Calculations on diamond cubic Si (Fd-3m) with DFT (LDA) yield a theoretical widest gap near the Fermi level of 0.502 eV and a theoretical gap between filled and empty levels of 0.502 eV. In the lab, it shows a band gap of 1.1 eV (diamond structure, 0 K).
With DFT (r2SCAN), we obtain for GaN₃ScY (P3m1) (ε_biaxial = -3%, strain plane (0001)) a theoretical widest gap near the Fermi level of 1.145 eV and a theoretical gap between filled and empty levels of 1.145 eV.
With DFT-PBEsol, we obtain for the point defect Y_Ca (site 1 of 2) in Ca₂MoO₈W (C2) (sublattice concentration 1/4) a theoretical widest gap near the Fermi level of 3.358 eV and a theoretical gap between filled and empty levels of 0.000 eV.
With DFT-PBEsol, we obtain for stishovite (SiO2) (P42/mnm) a theoretical widest gap near the Fermi level of 5.470 eV and a theoretical gap between filled and empty levels of 5.470 eV. As measured, it has an optical gap of 8.75 eV (single crystal, 290 K, optical absorption threshold).